First-principles data

With GGA-PBE, we obtain for TaNbCo6 (P4/mmm, #123) ([110]–[001] shear strain: +5.4%) an average nearest-neighbor distance ⟨dNN⟩ of 2.518 Å, a minimum first-shell coordination distance d_min of Co of 2.516 Å and a maximum distance from Co to its first-shell neighbors of 2.618 Å.

With r²SCAN, we obtain for Sr2Tl2NP (Pmmm, #47) (P = 2 GPa) a maximum distance from Sr to its first-shell neighbors of 3.263 Å and a volumetric change of -4.872 %.

With CHGNet 0.3.0 (machine-learned potential), we obtain for MgMnF4 (P4/mmm, #123) (remark: doubtful: the cell is unstable against strain in DFT) a bulk elastic modulus of 89 GPa.

With MACE-MPA-0 (machine-learned potential), we obtain for BaNbAsO6 (P312, #149) (remark: without LO-TO splitting) a highest phonon wavenumber at q = 0 (without LO–TO splitting) of 708 cm-1.

Calculations on Ag3Sb (Pm-3m, #221) with GGA-PBEsol yield a formation energy of 0.0 eV/atom. Measurements on Ag3Sb (phase not stated) find a formation enthalpy of -23 kJ/mol (298 K).

Calculations on a two-dimensional (2D) nanosheet of TiOCl (using the VOCl cell parameters) with PW91 yield a N(E) within ~0.2 eV of EF of 0.481 states/eV per atom.

With PW91, we obtain for Hf3NbC4 (R-3m, #166) (remark: doubtful: it includes the strain energy of another functional's geometry) a formation energy of -0.9 eV/atom.

Calculations on AlSb with PET-MAD-S 1.6 (machine-learned potential) yield a bulk elastic modulus of 51 GPa. As measured, AlSb (F-43m) has a bulk modulus of 59.2 GPa.

Calculations on cubic double perovskite Sr2CaWO6 (P = 4 GPa) with vdW-DF-cx yield a V/N of 14 Å3/atom. When Sr2CaWO6 (P21/c) at ambient pressure is measured, the volume is 13.84 Å³/atom (293 K, diffraction).

With MACE-MPA-0 (machine-learned potential), we obtain for HfZrNbN3 (I4mm, #107) (under biaxial strain of -1% in the (110) plane) a ΔE vs. the undeformed cell of 4.304 meV atom⁻¹ and a mean in-plane stress σ∥ (positive = tensile) of -6.005 GPa.

Calculations on Ce2NiSi3 (P-6m2, #187) with PET-OMat-S (machine-learned potential) yield a V/N of 19 Å3/atom.

With GFN1-xTB (tight binding), we obtain for Ti5SnN6 (C2/m) (+4.5% biaxial strain in the (001) plane, other dimensions held) a ΔE vs. the undeformed cell of 60.59 meV atom⁻¹ and a mean in-plane stress σ∥ (positive = tensile) of 20.67 GPa.

Calculations on In2Ga3AlP6 (Cm, #8) (uniaxial strain ε = -1.5% along [010]) with PET-OMAD-S (machine-learned potential) yield a V/N of 22 Å3/atom.

With PET-OMat-S (machine-learned potential), we obtain for Ir3Co5 (Cmm2, #35) (remark: without LO-TO splitting) a highest phonon wavenumber at q = 0 (without LO–TO splitting) of 230 cm-1.

Calculations on Li5TaO5 (C2/m) (+0.75% uniaxial strain along [100]) with vdW-DF-cx yield a ΔE vs. the undeformed cell of 0.258 meV atom⁻¹ and an axial stress under uniaxial loading (tensile positive) of 1.090 GPa.

With GGA-PBEsol, we obtain for GePb5 (I-4m2) (at 1 GPa) a lattice constant a of 4.666 Å, a lattice parameter c of 20.27 Å, a calculated density of 8.342 g/cm³ and an average nearest-neighbor distance ⟨dNN⟩ of 2.851 Å.

With PBE+D3(BJ), we obtain for rhombohedral MoS2 a calculated density of 5.163 g/cm³, an average nearest-neighbor distance ⟨dNN⟩ of 2.399 Å, a lattice constant a of 3.152 Å, a lattice parameter c of 17.95 Å and an average distance from the Mo site to its 6 nearest neighbors of 2.399 Å. Experiment gives it a density of 5.0098 g/cm³ (3R, single crystal) and a = 3.164 Å (3R).

With GLLB-SC, we obtain for a two-dimensional (2D) nanosheet of Sn3SO6 a direction-averaged hole mass mh (harmonic mean) of 1.166 m_0.

With PET-OMAD-S (machine-learned potential), we obtain for NbSiC2 (P3m1, #156) (P3m1 ordering, 12% unlike pairs) a formation energy of 0.0 eV/atom.

With PBE0@PBE, we obtain for a two-dimensional (2D) nanosheet of GeP a calculated band gap Eg of 3.0 eV.

With HSEsol, we obtain for a two-dimensional (2D) nanosheet of V2S3Se (using the Mo2S3Se cell parameters) a net magnetic moment μ of 0.3 μB/atom.

With PET-OMat-S (machine-learned potential), we obtain for MgCdCo4O6 (P3m1, #156) (under biaxial strain of +2.25% in the (0001) plane) a V/N of 13 Å3/atom.

Calculations on GaB3As4 (R3m) with GGA-PBE yield a N(E) within ~0.2 eV of EF of 0.054 states/eV per atom.

With PBE0@PBE, we obtain for Al4TeSe2S (P3m1) a calculated band gap Eg of 1.9 eV.